With DFT (PBEsol), we obtain for ordered LiBeAs0.5Sb0.5 [P-6m2] a density ρ of 3.718 g/cm3, a mean nearest-neighbour distance of 2.487 Å, an a-axis lattice constant of 3.944 Å, a lattice parameter c of 7.578 Å and a Li-site bond length averaged over the 12 nearest neighbours of 2.963 Å.
With DFT-LDA, we obtain for potassium phosphide (K3P) [P63/mmc] a density ρ of 1.919 g/cm3, a mean nearest-neighbour distance of 3.205 Å, an a-axis lattice constant of 5.513 Å, a lattice parameter c of 9.745 Å and a P-site bond length averaged over the 5 nearest neighbours of 3.201 Å. Experimentally, K3P (P63/mmc) has a = 5.691, c = 10.05 Å (Na3As type).
With DFT (PBE), we obtain for C15 CaNi2 [Fd-3m] (+2.4% biaxial strain in the (001) plane) a density ρ of 5.467 g/cm3, a mean nearest-neighbour distance of 2.680 Å, a minimum distance from Ni to its nearest neighbors of 2.548 Å, a maximum first-shell Ni–neighbour separation r_max of 2.607 Å and a lattice strain perpendicular to the (001) planes of -2.283 %.
With DFT (PBEsol), we obtain for ordered Mg0.25Cd0.25Zn0.5O [P1] a density ρ of 5.108 g/cm3, a mean nearest-neighbour distance of 1.980 Å, an a-axis lattice constant of 6.583 Å, a lattice parameter b of 6.605 Å and a lattice parameter c of 6.605 Å.
Calculations on palladium metaarsenate (PdAs2O6) [P-31m] with DFT (PBE) yield a density ρ of 5.918 g/cm3, a mean nearest-neighbour distance of 1.915 Å, an a-axis lattice constant of 4.931 Å, a lattice parameter c of 4.694 Å and a Pd-site bond length averaged over the 6 nearest neighbours of 2.242 Å. When it is measured, a = 4.817 Å (5 K, neutron powder diffraction).
With DFT (PBE), we obtain for tin carbide (SnC) [P3m1] a density ρ of 6.636 g/cm3, a mean nearest-neighbour distance of 2.197 Å, an a-axis lattice constant of 3.588 Å, a lattice parameter c of 14.66 Å and a Sn-site bond length averaged over the 4 nearest neighbours of 2.198 Å.
With DFT (PBE), we obtain for β-manganese monoboride a density ρ of 6.553 g/cm3, a mean nearest-neighbour distance of 1.982 Å, an a-axis lattice constant of 5.440 Å, a lattice parameter b of 2.980 Å, a lattice parameter c of 4.110 Å and a Mn-site bond length averaged over the 7 nearest neighbours of 2.177 Å. Experiment gives it a density of 6.36 g/cm³ (orthorhombic, theoretical density) and a = 5.56, b = 2.977, c = 4.145 Å (diffraction, on the paper's own axes).
Calculations on molybdenum triselenide (MoSe3) [P21/m] with rVV10 yield a density ρ of 4.973 g/cm3, a mean nearest-neighbour distance of 2.361 Å, an a-axis lattice constant of 6.603 Å, a lattice parameter b of 4.666 Å, a lattice parameter c of 7.582 Å and an angle between the a and c axes of the conventional cell of 107.9 degrees.
With DFT (PBE), we obtain for TiSi2O6 [C2] a density ρ of 2.400 g/cm3, a mean nearest-neighbour distance of 1.653 Å, an a-axis lattice constant of 9.480 Å, a lattice parameter b of 5.058 Å, a lattice parameter c of 5.775 Å and an angle between the a and c axes of the conventional cell of 91.17 degrees.
Calculations on GeScGaSe4 [I-4m2] with DFT (PBEsol) yield a density ρ of 5.425 g/cm3, a mean nearest-neighbour distance of 2.659 Å, an a-axis lattice constant of 5.370 Å, a lattice parameter c of 10.68 Å and a Ga-site bond length averaged over the 6 nearest neighbours of 2.667 Å.
With r2SCAN meta-GGA, we obtain for CdZnTe2 [P3m1] a density ρ of 5.633 g/cm3, a mean nearest-neighbour distance of 2.713 Å, an a-axis lattice constant of 4.470 Å, a lattice parameter c of 29.51 Å and a Te-site bond length averaged over the 4 nearest neighbours of 2.749 Å.
Calculations on Ag3Co3Sn2 [R3m] with DFT (PBE) yield a density ρ of 9.651 g/cm3, a mean nearest-neighbour distance of 2.672 Å, an a-axis lattice constant of 4.449 Å, a lattice parameter c of 22.22 Å and a mean first-shell distance at the Co site of 2.872 Å.
Calculations on Dy2CF2 [P-3m1] with DFT (PBEsol) yield a density ρ of 8.557 g/cm3, a mean nearest-neighbour distance of 2.384 Å, an a-axis lattice constant of 3.617 Å, a lattice parameter c of 6.422 Å and a Dy-site bond length averaged over the 7 nearest neighbours of 2.450 Å.
With DFT (PBEsol), we obtain for titanium orthosilicate (TiSiO4) [P321] a density ρ of 2.041 g/cm3 and a mean nearest-neighbour distance of 1.701 Å.
With DFT (PBEsol), we obtain for MnZnS2 [P-6m2] a density ρ of 3.944 g/cm3, a mean nearest-neighbour distance of 2.363 Å, an a-axis lattice constant of 4.093 Å, a lattice parameter c of 5.352 Å and a S-site bond length averaged over the 5 nearest neighbours of 2.488 Å.
Calculations on ordered In0.2Ga0.8Sb [I-4] with DFT (PBEsol) yield a density ρ of 5.601 g/cm3, a mean nearest-neighbour distance of 2.667 Å, an a-axis lattice constant of 9.793 Å, a lattice parameter c of 6.198 Å and a Sb-site bond length averaged over the 4 nearest neighbours of 2.684 Å.
Calculations on Ta3VS10 [Pm] with DFT (PBEsol) yield a density ρ of 4.110 g/cm3, a mean nearest-neighbour distance of 2.216 Å, an a-axis lattice constant of 5.750 Å, a lattice parameter b of 4.486 Å, a lattice parameter c of 14.32 Å and an angle between the a and c axes of the conventional cell of 90.11 degrees.
With DFT (PBE), we obtain for Ga4NAs3 [Cmmm] a density ρ of 6.176 g/cm3, a mean nearest-neighbour distance of 2.402 Å, an a-axis lattice constant of 7.341 Å, a lattice parameter b of 10.45 Å, a lattice parameter c of 3.629 Å and a Ga-site bond length averaged over the 6 nearest neighbours of 2.608 Å.
Calculations on zirconium nitride fluoride (ZrNF) [F-43m] with DFT (PBEsol) yield a density ρ of 6.040 g/cm3, a mean nearest-neighbour distance of 2.230 Å, an a-axis lattice constant of 5.150 Å and a Zr-site bond length averaged over the 8 nearest neighbours of 2.230 Å.
Calculations on PdCd3 [Pm-3m] with DFT (PBEsol) yield a density ρ of 10.19 g/cm3, a mean nearest-neighbour distance of 2.946 Å, an a-axis lattice constant of 4.166 Å and a Pd-site bond length averaged over the 12 nearest neighbours of 2.946 Å.
With r2SCAN meta-GGA, we obtain for AuAg2PdIn [R3m] a density ρ of 11.75 g/cm3, a mean nearest-neighbour distance of 2.815 Å, an a-axis lattice constant of 3.028 Å, a lattice parameter c of 33.85 Å and a Pd-site bond length averaged over the 12 nearest neighbours of 2.908 Å.
Calculations on CsCl-type CsBr [Pm-3m] (+1.2% biaxial strain in the (110) plane) with DFT (PBEsol) yield a density ρ of 4.543 g/cm3, a mean nearest-neighbour distance of 3.672 Å, a minimum distance from Br to its nearest neighbors of 3.672 Å, a maximum first-shell Br–neighbour separation r_max of 3.722 Å and a lattice strain perpendicular to the (110) planes of -0.837 %. Experimentally, unstrained CsBr (Pm-3m) has a density of 4.4571 g/cm³ (260 K).
With DFT (PBE), we obtain for Li3Te4TaO12 [P1] a density ρ of 5.119 g/cm3, a mean nearest-neighbour distance of 1.913 Å, an a-axis lattice constant of 5.675 Å, a lattice parameter b of 6.574 Å, a lattice parameter c of 7.999 Å and a Ta-site bond length averaged over the 5 nearest neighbours of 2.004 Å.
With DFT (PBEsol), we obtain for C15 HfZn2 a density ρ of 10.86 g/cm3, a mean nearest-neighbour distance of 2.704 Å, an a-axis lattice constant of 7.232 Å and a Hf-site bond length averaged over the 16 nearest neighbours of 3.032 Å. Experimentally, it has a = 7.32 Å (diffraction).
With rev-vdW-DF2, we obtain for Al2PCl [P3m1] a density ρ of 1.784 g/cm3, a mean nearest-neighbour distance of 2.494 Å, an a-axis lattice constant of 3.860 Å, a lattice parameter c of 34.74 Å and an Al-site bond length averaged over the 3 nearest neighbours of 2.494 Å.
Calculations on ordered Cd0.75Zn0.25Te [Cm] with DFT-LDA yield a density ρ of 6.004 g/cm3, a mean nearest-neighbour distance of 2.693 Å, an a-axis lattice constant of 14.83 Å, a lattice parameter b of 4.462 Å, a lattice parameter c of 7.747 Å and an angle between the a and c axes of the conventional cell of 99.92 degrees.
Calculations on Mg2PI [R3m] with PBE+D3(BJ) yield a density ρ of 2.951 g/cm3, a mean nearest-neighbour distance of 2.534 Å, an a-axis lattice constant of 4.285 Å, a lattice parameter c of 21.92 Å and a P-site bond length averaged over the 4 nearest neighbours of 2.454 Å.
Calculations on PtLiSi [F-43m] (+2% biaxial strain in the (001) plane) with DFT (PBEsol) yield a density ρ of 8.278 g/cm3, a mean nearest-neighbour distance of 2.467 Å, a minimum distance from Si to its nearest neighbors of 2.467 Å, a maximum first-shell Si–neighbour separation r_max of 2.467 Å and a lattice strain perpendicular to the (001) planes of -2.662 %.
With DFT (PBEsol), we obtain for Ba2ScNbO6 [P4/mmm] (P4/mmm order with 33% unlike pairs) a density ρ of 6.102 g/cm3 and a mean nearest-neighbour distance of 2.164 Å.
Calculations on W4S5Se3 [Cm] (Cm order with 40% unlike pairs) with PBE+D3(BJ) yield a density ρ of 8.565 g/cm3, a mean nearest-neighbour distance of 2.439 Å, an a-axis lattice constant of 25.38 Å, a lattice parameter b of 3.200 Å, a lattice parameter c of 5.540 Å and an angle between the a and c axes of the conventional cell of 102.6 degrees.
Calculations on CoNiO2 [Fd-3m] with DFT (PBE) (remark: doubtful) yield a density ρ of 7.011 g/cm3, a mean nearest-neighbour distance of 2.034 Å, an a-axis lattice constant of 8.277 Å and a Co-site bond length averaged over the 6 nearest neighbours of 1.997 Å.
Calculations on SnVS4 [P-3m1] with PBE+D3(BJ) yield a density ρ of 4.345 g/cm3, a mean nearest-neighbour distance of 2.483 Å, an a-axis lattice constant of 3.394 Å, a lattice parameter c of 22.82 Å and a Sn-site bond length averaged over the 6 nearest neighbours of 2.557 Å.